DFT results

- NbS2, sheet, +6% biaxial strain in its plane: GFN1-xTB (tight binding) (remark: without LO-TO splitting) highest zone-center phonon frequency 304 cm⁻¹
- GeBiSbTe4 (space group I-4m2): SevenNet-0 (machine-learned potential) (remark: without LO-TO splitting) highest zone-center phonon frequency 103 cm⁻¹
- marcasite-type OsSb$_2$, +1% strain applied along the [100] axis: r2SCAN (remark: without LO-TO splitting) highest zone-center phonon frequency 232 cm⁻¹
- tetragonal InBAs$_2$ (space group P$\bar{4}$m2), (001)-plane biaxial strain: +1.5%: LDA (remark: without LO-TO splitting) highest zone-center phonon frequency 574 cm⁻¹
- hexagonal CdSe: PBE (remark: without LO-TO splitting) highest zone-center phonon frequency 173 cm⁻¹
- α-Sn (space group Fd$\bar{3}$m): PBE (remark: without LO-TO splitting) highest zone-center phonon frequency 176 cm⁻¹ [experimental value: Sn (diamond cubic (alpha-Sn), Fd-3m): highest zone-centre phonon 198 cm⁻¹ (film, 300 K, Raman spectroscopy)]
- SnBi$_2$Te$_4$, isolated sheet: LDA (remark: without LO-TO splitting) highest zone-center phonon frequency 147 cm⁻¹
- rhombohedral ScBi$_2$FeO$_6$ (space group R3): SevenNet-0 (machine-learned potential) (remark: without LO-TO splitting) highest zone-center phonon frequency 596 cm⁻¹